First-principles data

Task: estimate the r2SCAN+D3(BJ) result for TlKO (space group R-3m).
Answer: V/N 22.6 Å3/atom
When TlKO (C2/m) is measured, the volume is 23.41 Å³/atom (diffraction).

Task: estimate the HSE06 hybrid DFT result for dimagnesium silicide (Mg2Si) (space group Fm-3m) (uniaxial [001] strain of -1.2%).
Answer: V/N 21.0 Å3/atom
Experimentally, unstrained Mg2Si (Fm-3m) has a volume of 21.34 Å³/atom (diffraction).

Q: What does r2SCAN meta-GGA give for Ti2HgZnO6 (space group R3) (uniaxial [0001] strain of -1.2%)?
A: The total energy per atom referenced to zero strain is 0.859 meV atom⁻¹ and the σ (uniaxial, tension positive) is -2.053 GPa.

Q: What does PBEsol+SOC give for Ni2FeMn3 (space group P4/mmm) (remark: doubtful: the cells may be in different spin or electronic states, so their differences needn't come from the stated change)?
A: The average DOS within approximately ±0.2 eV of the Fermi level is 0.894 states/eV per atom, the highest spin magnetic moment among all atomic sites is 3.495 μB and the maximum on-site orbital magnetic moment (absolute value) is 0.049 μB.

Task: estimate the HSE06 hybrid DFT result for Ta4InC2P (space group P-6m2).
Answer: lowest zone-center optical phonon frequency (negative if imaginary) 76.09 cm^-1

Q: What does r2SCAN meta-GGA give for GaFe2C (space group C2/m) (remark: not the ground state; without LO-TO splitting)?
A: The highest optical phonon frequency at Γ is 624 cm^-1.

Task: estimate the mBEEF result for BeCaSe2 (space group Cm).
Answer: calculated bandgap 2.51 eV

Task: estimate the r2SCAN meta-GGA result for Sn4CuPd2 (space group R-3m) (+0.8% (10-10) biaxial strain).
Answer: V/N 20.9 Å3/atom

Task: estimate the PBEsol+SOC result for Ga4Cu2Fe (space group I4/mmm) (at the lattice parameters of FeCu2Al4).
Answer: average DOS within approximately ±0.2 eV of the Fermi level 0.513 states/eV per atom, highest spin magnetic moment among all atomic sites 0.564 μB and maximum on-site orbital magnetic moment (absolute value) 0.049 μB

Task: estimate the HSE12s+SOC result for In3MgBa2 (space group Cm) (at 2 GPa).
Answer: average DOS within approximately ±0.2 eV of the Fermi level 0.444 states/eV per atom

Task: estimate the optB88-vdW result for ZrHfS2Te2 (space group P3m1) (remark: without LO-TO splitting).
Answer: highest optical phonon frequency at Γ 287 cm^-1

Q: What does r2SCAN meta-GGA give for Al5InP6 (space group R3) (at the lattice parameters of InGa5P6) (remark: without LO-TO splitting)?
A: The highest optical phonon frequency at Γ is 451 cm^-1.

Q: What does BLYP give for Pb5Se4Te (space group C2/m) (uniaxial [001] strain of +1.5%)?
A: The V/N is 33.5 Å3/atom.

Task: estimate the RPA@r2SCAN result for Ta2GaC (space group R3m).
Answer: formation energy from the elements -0.60 eV per atom

Task: estimate the HSE06 hybrid DFT result for Ga2AlLaO6 (space group R-3).
Answer: calculated bandgap 5.40 eV

Task: estimate the r2SCAN meta-GGA result for Hg2As3Br (space group C2/c).
Answer: lowest zone-center optical phonon frequency (negative if imaginary) 29.17 cm^-1, orientation-averaged phonon thermal conductivity at 300 K 1.031 W/m-K and Tr(κ_L)/3 at 300 K with zero isotopic mass variance 1.033 W/m-K